First-principles data

Formula	Space group	Case	Theory	Remark	Result	experiment
Pb3SnO4	P4mm	Ag substituting for Sn, 1 in 4	LDA+U	-	calculated largest E_g near the Fermi energy 1.049 eV; calculated HOMO-LUMO gap 0.000 eV	-
Bi2O2S	Fmmm	neutral Bi vacancy, 25-atom cell	hybrid DFT (HSE06)	-	calculated largest E_g near the Fermi energy 1.620 eV; calculated HOMO-LUMO gap 0.000 eV; net spin magnetisation per cell 3 μB; maximum spin magnetic moment on a single atom 0.507 μB	-
monoclinic GaAl3O6	Cm	point defect V_{O}× (site 1 of 6), 30-atom cell	DFT (PBE)	-	calculated largest E_g near the Fermi energy 3.206 eV; calculated HOMO-LUMO gap 3.206 eV	GaAl3O6 (alloy, R-3c): band gap 7.88 eV (film, XPS energy-loss onset)
orthorhombic lanthanum aluminum oxide (LaAlO3)	Imma	-	PBE0+D3(BJ)	-	calculated largest E_g near the Fermi energy 6.000 eV; calculated HOMO-LUMO gap 6.000 eV	LaAlO3 (perovskite): band gap 5.6 eV (d-state bandgap)
rhombohedral lithium gallium sulfide (LiGaS2)	R3m	point defect V_{Ga}×, 28-atom cell	PBE+D3	doubtful: the moment doesn't fit the electron count, so bands are partly filled on this k-mesh	calculated largest E_g near the Fermi energy 1.088 eV; calculated HOMO-LUMO gap 0.000 eV	undoped LiGaS2 (orthorhombic Pna21): band gap 4.15 eV (single crystal, optical absorption)
tetragonal MgCd2STe2	I-4m2	point defect Te_{Cd}×, 30-atom cell	DFT (r2SCAN)	doubtful	calculated largest E_g near the Fermi energy 0.407 eV	-
rhombohedral KYF2I2	R3m	-	HSEsol	-	calculated largest E_g near the Fermi energy 1.203 eV; calculated HOMO-LUMO gap 1.203 eV	-
hafnon (hafnium orthosilicate)	-	point defect V_{O}×, 36-atom cell	HSE06+D3(BJ)-ATM	-	calculated largest E_g near the Fermi energy 4.230 eV; calculated HOMO-LUMO gap 4.230 eV	undoped HfSiO4 (amorphous): band gap 6.0 eV